Calculations on CrCoSe2 (space group P-31m) with GGA-PBEsol (remark: doubtful) yield a magnetization M of 0.92 μB per atom.

Calculations on ZnScAlSe3Te (space group P1) with r²SCAN yield a V/N of 27.8 Å³ per atom.

Calculations on CuPt2Mo4Nb (space group #115) with GGA-PBEsol (remark: without LO-TO splitting) yield a highest-frequency Γ mode without LO–TO splitting of 304 cm^-1.

Calculations on ordered AlP0.5As0.5 (space group #156) (+3% uniaxial deformation along [0001], cell otherwise fixed) with GFN1-xTB (tight binding) yield a strain energy Es of 7.840 meV/atom and a uniaxial stress (tension positive) of 3.792 GPa.

With DSH, we obtain for Sr3Na3AsSb2 (space group #189) (external pressure of 1.5 GPa) a calculated E_gap of 2.03 eV.

With OFR2, we obtain for La3C (space group #166) a formation enthalpy of -0.13 eV/atom.

With r²SCAN, we obtain for Zn3Ti (space group #194) a phonon-limited in-plane resistivity ρab at 300 K of 29.16 micro-ohm cm, a c-axis resistivity due to electron-phonon scattering at 300 K of 29.58 micro-ohm cm, a λe-ph of 0.428 and an electron mean free path (EMFP) at 300 K of 6.709 nm.

With PET-OMAD-S (machine-learned potential), we obtain for ordered HgSe0.25Te0.75 (space group #160) a V/N of 33.2 Å³ per atom.

Calculations on MoZn3N4 (space group #121) with GGA-PBEsol yield a total (electronic + ionic) dielectric constant of 15.5.

With r²SCAN, we obtain for ordered Ga0.2Al0.8P (space group #119) a formation enthalpy of -0.70 eV/atom.

Calculations on ordered Sn0.8Ge0.2Te (space group #79) with GGA-PBEsol yield a bulk modulus B of 44 GPa. In the lab, Sn0.8Ge0.2Te (alloy, Fm-3m) shows a bulk modulus of 36.89 GPa (diamond-anvil synchrotron X-ray diffraction at room temperature).

With r2SCAN+D3(BJ)-ATM, we obtain for Zn4Mg3O7 (space group #160) a mean high-frequency relative permittivity of 3.614 and a static refractive index n(0) averaged over directions of 1.901.

Calculations on 1T-HfS2 (space group P-3m1) (+3.6% shear strain between [1-100] and [11-20]) with r2SCAN+D3(BJ) (remark: doubtful: two programs disagree under rev-vdW-DF2) yield a calculated E_gap of 1.29 eV. Measurements on unstrained HfS2 (P-3m1) find a band gap of 1.96 eV.

Calculations on 4H-Ge (space group #194) (initially P63/mmc) with r²SCAN (remark: without LO-TO splitting) yield a highest-frequency Γ mode without LO–TO splitting of 297 cm^-1. Measurements on Ge (Fd-3m) find a highest zone-centre phonon of 300 cm⁻¹ (at room temperature, by Raman spectroscopy, on intrinsic Ge).

Calculations on ordered BaSe0.5S2.5 (space group #5) with r²SCAN (remark: doubtful) yield a mean high-frequency relative permittivity of 4.781 and a static refractive index n(0) averaged over directions of 2.187.

Calculations on Bi4PtNi3La4 (space group #215) with revTPSS (remark: doubtful: it includes the strain energy of another functional's geometry) yield an alloy formation enthalpy from the F-43m parent compounds LaNiBi and LaPtBi of 8.913 meV/atom.

With ωB97X, we obtain for K2TlTaSe4 (space group I-42m) (-1.2% biaxial strain in the (001) plane) a calculated minimum direct band gap of 7.372 eV.

With HSE, we obtain for ordered Ta0.2Nb0.8 (space group #87) a formation enthalpy of 0.00 eV/atom.

With r²SCAN, we obtain for AgZnSO4F (space group C2/c) (remark: doubtful) a hole effective mass mh* harmonically averaged over directions of 6.440 m₀.

Calculations on In2Tl3Cl2Br3 (space group #8) with HSE yield a d_min(In–first shell) of 3.238 Å and a longest In bond length in the first coordination shell of 3.363 Å.

Calculations on Mn4Fe (space group #87) (external pressure of 4 GPa) with r2SCAN+SOC yield a magnetization M of 0.00 μB per atom.

With r²SCAN, we obtain for ordered Sn0.5Ge0.5 (space group #156) a V/N of 28.8 Å³ per atom.

Calculations on AlTi3 (space group #139) with r²SCAN yield a N(E) within ~0.2 eV of EF of 0.949 states/eV per atom, an average band velocity magnitude at EF of 2.304 10⁵ m/s, a G_VRH of 71.97 GPa, an isotropic Young's modulus in the Voigt–Reuss–Hill (VRH) scheme of 179.6 GPa, a total-energy difference E − E_P63/mmc of 32.49 meV/atom and an isotropic Poisson ratio (VRH) of 0.248. Experimentally, AlTi3 (P63/mmc) has a shear modulus of 59 GPa, a Young's modulus of 151 GPa and a Poisson's ratio of 0.31 (polycrystal, 298 K).

With DFT-LDA, we obtain for CdZn4SeTe4 (space group R3m) an effective mass of electrons of 0.07 m₀.

With r2SCANh, we obtain for In6PSb5 (space group #21) (external pressure of 1 GPa) a V/N of 32.5 Å³ per atom.

With HISS+SOC, we obtain for Sb3AlN3P (space group #156) (at the lattice parameters of In3AlN3P) a N(E) within ~0.2 eV of EF of 0.277 states/eV per atom.

Calculations on RhFe2Ta (space group #139) with GGA-PBEsol yield a density ρ of 12.34 g cm⁻³, an average nearest-neighbor distance ⟨dNN⟩ of 2.597 Å, a lattice parameter a of 3.673 Å, a unit-cell parameter c of 7.892 Å and an average distance from the Ta site to its 12 nearest neighbors of 2.663 Å.

With rVV10, we obtain for Zr3Te4 (space group #166) a V/N of 28.9 Å³ per atom.

With PET-OMAD-S (machine-learned potential), we obtain for Zr4GaSiC2 (space group P-6m2) a second-order elastic constant C44 of 98.86 GPa, an isotropic Poisson ratio (VRH) of 0.238, a speed of sound (longitudinal, polycrystalline) of 6.279 km/s, a transverse elastic wave velocity in the polycrystal of 3.683 km/s and an elastic Debye temperature θD of 480.8 K.

Calculations on Mo5V3 (space group #229) with DFT-LDA (remark: without LO-TO splitting) yield a highest-frequency Γ mode without LO–TO splitting of 302 cm^-1.

Calculations on Ga2InBAs4 (space group #160) ((0001) biaxial strain, ε∥ = -2.4%, ε⊥ = 0) with r²SCAN (remark: without LO-TO splitting) yield a highest-frequency Γ mode without LO–TO splitting of 641 cm^-1.

With GGA-PBEsol, we obtain for NaAgTe (space group F-43m) a V/N of 26.2 Å³ per atom.